C4H10Cl2S2Zn (P21/c): calculated and measured properties

### Volume
| source | value | notes |
|---|---|---|
| r2SCAN+rVV10 | 12.06 Å³/atom | calculated |
| experiment | 12.70 Å³/atom | 170 K, diffraction |